Q: What does DFT (LDA) give for Nb₂SnC MAX phase?
A: The volume per atom is 15.3 Å3/atom.

Q: What does r2SCAN+D4 give for tetragonal TlSe (space group I4/mcm)?
A: The volume per atom is 29.5 Å3/atom.
In the lab, it shows a volume of 28.02 Å³/atom (diffraction).

Q: What does PET-OMat (a learned potential that was trained on PBE), at its own relaxed structure and not DFT's give for GdPd (space group Cmcm)?
A: The volume per atom is 23.4 Å3/atom.
When it is measured, the volume is 22.41 Å³/atom (diffraction).

Q: What does PBE0 give for KIO₄ (space group I4₁/a)?
A: The volume per atom is 17.9 Å3/atom.
When it is measured, the volume is 17.49 Å³/atom (diffraction).

Q: What does revPBE give for defect chalcopyrite CdGa2S4 (space group I-4)?
A: The volume per atom is 24.5 Å3/atom.
In experiments on it, the volume is 22.37 Å³/atom (diffraction).

Q: What does DFT-r2SCAN give for Ca₅(BO₃)₃F (space group Cm)?
A: The volume per atom is 12.5 Å3/atom.
Measurements on it find a volume of 12.59 Å³/atom (diffraction).

Task: estimate the r2SCAN0 result for rhombohedral Sm.
Answer: volume per atom 35.9 Å3/atom
Experimentally, it has a volume of 33.12 Å³/atom (diffraction).

Task: estimate the rev-vdW-DF2 result for Cs4Ge(P2Se6)2 (space group Pca21).
Answer: volume per atom 31.6 Å3/atom
In the lab, Cs4Ge(P2Se6)2 (Pca21) shows a volume of 32.01 Å³/atom (293 K, diffraction).